Computed values

crystal  symmetry  functional  ΔHf [eV/atom]  observed
Pd2Ga  Pnma, No. 62  revPBE+D3  -0.7  formation enthalpy = -193 kJ/mol, or -0.667 eV per atom (give or take 0.021, by high-temperature direct synthesis calorimetry)